Computed values

HSE06 run on magnesium boronitride (P4/mmm, No. 123), Mn substituting for Mg (5-fold site), sublattice concentration 1/24 finished: calculated max. energy gap near E_F = 1.354 eV, calculated energy gap between occupied and unoccupied states = 1.354 eV, M_tot per cell = 5 μB, largest single-site spin moment (m_max) = 4.083 μB
SCAN run on CaMg₆ZnO₈ (P4/mmm, No. 123), neutral Mg vacancy (site 1 of 3), cell size N_atoms = 32 (remark: doubtful: the moment doesn't fit the electron count, so bands are partly filled on this k-mesh) finished: calculated max. energy gap near E_F = 3.588 eV, calculated energy gap between occupied and unoccupied states = 0.000 eV
HSE06 run on aluminium nitride (P4₂/mnm, No. 136) finished: calculated max. energy gap near E_F = 5.217 eV, calculated energy gap between occupied and unoccupied states = 5.217 eV; vs expt.: AlN (wurtzite, P63mc): band gap = 6.2 eV (298 K)
HSE06 run on Ca₄Bi₂O (I4/mmm, No. 139), neutral Ca vacancy (14-fold site), cell size N_atoms = 35 finished: calculated max. energy gap near E_F = 1.340 eV, calculated energy gap between occupied and unoccupied states = 0.000 eV
HSE06 run on YGaAl₆N₈ (P4̄2m, No. 111), neutral N vacancy (next to 3 Al and 1 Ga), cell size N_atoms = 32 (remark: doubtful) finished: calculated max. energy gap near E_F = 2.231 eV, M_tot per cell = 1 μB
HSE06 run on ThTl₂Au₂Te₄ (C2/m, No. 12), Pb substituting for Tl, sublattice concentration 1/8 finished: calculated max. energy gap near E_F = 0.695 eV, calculated energy gap between occupied and unoccupied states = 0.000 eV
HSE06 run on ordered AlTa₀.₅Nb₀.₅O₄ (Cm, No. 8), neutral O vacancy (site 2 of 8), cell size N_atoms = 36 finished: calculated max. energy gap near E_F = 2.984 eV, calculated energy gap between occupied and unoccupied states = 2.317 eV
HISS+SOC run on ditantalum pentoxide (Cmmm, No. 65), Bi substituting for Ta, 12.5% Bi substitution finished: calculated max. energy gap near E_F = 3.879 eV, calculated energy gap between occupied and unoccupied states = 3.879 eV; vs expt.: undoped Ta2O5 (phase not stated): band gap = 4.2 eV (300 K)
rVV10 run on SnB₂O₃F₂ (P31m, No. 157), Li substituting for Sn, sublattice concentration 1/8 finished: calculated max. energy gap near E_F = 4.509 eV, calculated energy gap between occupied and unoccupied states = 0.000 eV; vs expt.: undoped SnB2O3F2 (P31m): band gap = 5.1 eV (powder, UV-vis reflectance)
HSE06 run on K₂H₂FeOF₅ (C2/c, No. 15), neutral F vacancy (site 3 of 3), cell size N_atoms = 44 finished: calculated max. energy gap near E_F = 1.894 eV, calculated energy gap between occupied and unoccupied states = 0.081 eV, M_tot per cell = 19 μB, largest single-site spin moment (m_max) = 4.245 μB
DSH run on ordered In₀.₃₇₅Ga₀.₃₇₅Al₀.₂₅N (C222, No. 21), B substituting for Al, 25% B substitution finished: calculated max. energy gap near E_F = 2.547 eV, calculated energy gap between occupied and unoccupied states = 2.547 eV
HSE06 run on CsBeBr3 (R3m) finished: calculated max. energy gap near E_F = 5.527 eV, calculated energy gap between occupied and unoccupied states = 5.527 eV